- AlB2P3 in P6_3mc, #186: sX-LDA calculated minimum vertical band gap 1.559 eV
- Au4CdHgBr8 in Amm2, #38, using the Ag4CdHgBr8 cell parameters: HSE06 calculated minimum vertical band gap 2.029 eV, median photon energy hν for optical transitions 6.932 eV
- MgCd2Hg2Te5 in Imm2, #44, (001) plane strained biaxially by +3%: HSE06 calculated minimum vertical band gap 0.873 eV, E_strain 7.456 meV per atom, average in-plane stress (tensile positive) 1.162 GPa
- marcasite-type FeSe2 in Pnnm: HSE06 calculated minimum vertical band gap 2.207 eV
- Mg2MoO5 in Cmcm, at 15 GPa: GLLB-SC calculated minimum vertical band gap 3.513 eV
- 36H-SiC in P3m1: HISS calculated minimum vertical band gap 4.550 eV [expt.: SiC (3C, F-43m): smallest direct gap = 6.0 eV (298 K)]
- alpha-nitrogen in Pa-3, #205, at a pressure of 1 GPa: HSE12 (remark: doubtful: the result may owe much to the strain of another method's geometry) calculated minimum vertical band gap 10.01 eV [expt.: N2 (Pa-3): optical gap = 8.5 eV (film, 6 K, VUV absorption)]
- InSb (indium(III) antimonide) in P4_2/mnm, #136: HSE06 calculated minimum vertical band gap 0.350 eV [expt.: InSb (zincblende, F-43m): band gap = 0.17 eV (300 K)]
- CI2Se4 in Pna2_1, #33, at a pressure of 4 GPa: HSE06+D3 calculated minimum vertical band gap 2.084 eV, direction-averaged hole mass m_h (harmonic mean) 1.427 m0
- Y3Cu3SeS5 in P31m, #157: r²SCAN+D3(BJ) calculated minimum vertical band gap 2.192 eV
- CH2P4 in P1, #1: r²SCAN+D3(BJ) calculated minimum vertical band gap 1.911 eV
- Pb4SSe2Te in C2/m, #12, +1.5% equibiaxial strain in (001), other strain components zero: rev-vdW-DF2 calculated minimum vertical band gap 0.487 eV